Computed values

HSE06 hybrid DFT predicts that monoclinic Sn$_{2}$Ge$_{4}$Se$_{2}$Te$_{3}$S in Cm, No. 8 has a volume of 26.9 Å³/atom.
MACE-MPA-0 (machine-learned potential) gives orthorhombic Ta$_{4}$PdPt$_{5}$ in Amm2, No. 38 a volume of 16.3 Å³/atom.
EAM (force field) predicts that Ag in Fm-3m (-0.8% uniaxial strain along [111]) has a volume of 17.0 Å³/atom. In the lab, unstrained Ag (Fm-3m) shows a volume of 17.05 Å³/atom (293 K, diffraction).
rVV10 gives trigonal TiSn$_{3}$SSe$_{7}$ in P3m1, No. 156 a volume of 25.6 Å³/atom.
PBEsol+D3 gives rhombohedral SiCl$_{3}$ in R$\bar{3}$, No. 148 (at 8 GPa) a volume of 20.2 Å³/atom.
rVV10 predicts that rhombohedral CdBr$_{2}$ in R$\bar{3}$m, No. 166 has a volume of 29.5 Å³/atom.
r2SCAN meta-GGA predicts that trigonal BaSrZn$_{2}$Si$_{2}$ in P$\bar{3}$m1, No. 164 has a volume of 25.3 Å³/atom.
DFT-LDA predicts that Cs2Al2As2S in C2/m has a volume of 27.7 Å³/atom.
r2SCAN meta-GGA gives rhombohedral Sn$_{5}$SSe$_{3}$Te in R3m, No. 160 a volume of 28.2 Å³/atom.
SevenNet-l3i5 (machine-learned potential) gives BaPdTe2 in I-4m2 a volume of 31.6 Å³/atom.
GGA-PBEsol gives tetragonal LaSc$_{4}$ in I4/mmm, No. 139 a volume of 25.7 Å³/atom.
TPSS predicts that orthorhombic TiNbGaAl in Pmmm, No. 47 has a volume of 15.9 Å³/atom.
r2SCAN+rVV10 predicts that Ba2CdB2O6 in C2/m has a volume of 13.4 Å³/atom.
DFT-LDA predicts that Ta5Mo in P-3m1 has a volume of 16.9 Å³/atom.
DFT-LDA gives monoclinic Sn$_{2}$O$_{3}$ in C2/m, No. 12 (biaxially strained by -1% in the (001) plane) a volume of 14.5 Å³/atom.
PET-MAD-S 1.6 (machine-learned potential) predicts that rhombohedral Ag$_{5}$H$_{4}$F in R$\bar{3}$m, No. 166 has a volume of 10.8 Å³/atom.
PBEsol+U predicts that orthorhombic Zn$_{2}$Hg$_{2}$SSe$_{2}$Te in Pmm2, No. 25 has a volume of 25.4 Å³/atom.
GGA-PBEsol gives orthorhombic GaVO$_{4}$ in Cmcm, No. 63 a volume of 11.5 Å³/atom.
r2SCAN meta-GGA gives monoclinic As$_{2}$Te$_{2}$Se in P2$_{1}$/m, No. 11 a volume of 28.8 Å³/atom.
GGA-PBEsol predicts that monoclinic NaTlFe$_{2}$Te$_{4}$ in C2, No. 5 has a volume of 28.3 Å³/atom.
GGA-PBEsol predicts that orthorhombic ordered Mo$_{0.25}$W$_{0.75}$ in Immm, No. 71 has a volume of 15.6 Å³/atom.
GGA-PBEsol gives cubic IrCoZnGa in F$\bar{4}$3m, No. 216 a volume of 12.6 Å³/atom.
MACE-MPA-0 (machine-learned potential) predicts that orthorhombic CdAl$_{2}$Se$_{4}$ in Cccm, No. 66 has a volume of 25.0 Å³/atom. Experimentally, CdAl2Se4 (I-4) has a volume of 25.20 Å³/atom (diffraction).
GFN1-xTB (tight binding) gives rhombohedral WSSe in R3m, No. 160 (remark: doubtful: it relaxed to a cell whose proportions differ from the given one's by over 8%) a volume of 17.5 Å³/atom.
PET-OMat-S (machine-learned potential) gives tetragonal ordered W$_{0.5}$Mo$_{0.5}$Si$_{2}$ in P4/nmm, No. 129 a volume of 13.6 Å³/atom.
DFT-LDA predicts that tetragonal Li$_{3}$PTe$_{4}$ in I$\bar{4}$2m, No. 121 has a volume of 27.3 Å³/atom.
vdW-DF3-opt1 predicts that tetragonal Nb$_{3}$Rh in P4/mmm, No. 123 has a volume of 16.5 Å³/atom. Experimentally, Nb3Rh (Pm-3n) has a volume of 16.73 Å³/atom (diffraction).
PET-MAD-S 1.6 (machine-learned potential) predicts that monoclinic Ge$_{4}$Sn$_{2}$S$_{4}$TeSe in Cm, No. 8 (biaxially strained by -0.5% in the (001) plane) (remark: doubtful: it relaxed to a cell whose proportions differ from the given one's by over 8%) has a volume of 24.5 Å³/atom.
GGA-PBEsol gives hexagonal HfCu$_{2}$Al in P6$_{3}$/mmc, No. 194 a volume of 14.8 Å³/atom.
HISS predicts that orthorhombic TiRh$_{5}$ in Cmmm, No. 65 (-2% strain applied along the [001] axis) has a volume of 13.5 Å³/atom.
DFT-LDA predicts that rhombohedral Ga$_{5}$Al$_{2}$PAs$_{6}$ in R3m, No. 160 has a volume of 21.9 Å³/atom.
GGA-PBEsol gives monoclinic In$_{6}$PSb$_{3}$As$_{2}$ in C2, No. 5 a volume of 30.7 Å³/atom.